Computed values

HISS predicts that Zn2NI [Pnma] has a theoretical E_gap of 3.47 eV.
PBEsol predicts that UCo [I213] has a theoretical E_gap of 0.00 eV.
BEEF-vdW predicts that La4H8Br3Cl [Pm] has a theoretical E_gap of 2.32 eV.
HISS gives La2WMoC3 (010) [Cm] (3.4 Å slab) a theoretical E_gap of 0.00 eV.
PBEsol+DMFT gives NbMo2 (10-10) [P-3m1] (7.8 Å slab) a theoretical E_gap of 0.00 eV.
HSE12s+SOC gives a (11-20) film of TiTaZnC (about 9 Å thick (on the ordered crystal's own axes)) a theoretical E_gap of 0.00 eV.
HSE06 gives barium hexafluoroplumbate (BaPbF6) [R-3] a theoretical E_gap of 5.52 eV.
HSE06 predicts that AcZnAsO (100) [P4/nmm] (4.1 Å slab) has a theoretical E_gap of 1.68 eV.
HSEsol predicts that a thin (11-20)-oriented layer of ScInS2 (thickness t ≈ 7 Å (ordered-cell indices), Se substitution at the outermost S sites) has a theoretical E_gap of 1.69 eV.
Experiment gives PbSnO3 (Fd-3m) a band gap of 2.8 eV (powder, UV-vis diffuse reflectance). HSE06 predicts that PbSnO3 [I4/mcm] has a theoretical E_gap of 3.01 eV.
HSE06 predicts that Cr4N [Fdd2] has a theoretical E_gap of 0.00 eV.
PBEsol gives CaFeCoC2 (100) [I-4m2] (8.5 Å slab) a theoretical E_gap of 0.00 eV.
In the lab, bulk CaTl3 (Pm-3m) shows a band gap of 0 eV (a metal, no gap). HSE06 predicts that the (111) surface of CaTl3 [Pm-3m] (11.0 Å film) has a theoretical E_gap of 0.00 eV.
Experimentally, bulk RuAl2 (Fddd) has a band gap of 0.3 eV (polycrystal, 95% dense, Arrhenius fit of resistivity above 500 K). TASK gives TiSi2-type RuAl2 (001) (8.8 Å slab) a theoretical E_gap of 0.00 eV.
PBEsol+D3 predicts that GeGaBiSe [P3m1] has a theoretical E_gap of 0.26 eV.
vdW-DF-cx predicts that LaScNi4 [P6/mmm] has a theoretical E_gap of 0.00 eV.
optB88-vdW gives Sr2CaGa2Ge2 (010) [Immm] (9.2 Å slab) a theoretical E_gap of 0.00 eV.
PBEsol gives the (11-20) surface of Sr2AsCl [R-3m] (8.9 Å film) a theoretical E_gap of 1.00 eV.
r2SCAN+D3(BJ)-ATM gives Ag2AuGaF6 (010) [C2/m] (4.3 Å slab) a theoretical E_gap of 2.36 eV.
HSEsol predicts that the (010) surface of BeHg5Te6 [Cm] (6.7 Å film) has a theoretical E_gap of 1.67 eV.
HSE06 gives LuFe2Si2 (100) [I4/mmm] (3.9 Å slab) a theoretical E_gap of 0.00 eV.
When AgGaTe2 (chalcopyrite, I-42d) is measured, the band gap is 1.32 eV (300 K). r2SCAN gives silver gallium telluride (AgGaTe2) [Pmn21] a theoretical E_gap of 0.00 eV.
HSE12s predicts that SrCa3Zn (010) [Cm] (8.2 Å slab) has a theoretical E_gap of 0.00 eV.
r2SCAN+SOC predicts that Zr4Ru [P-1] has a theoretical E_gap of 0.00 eV.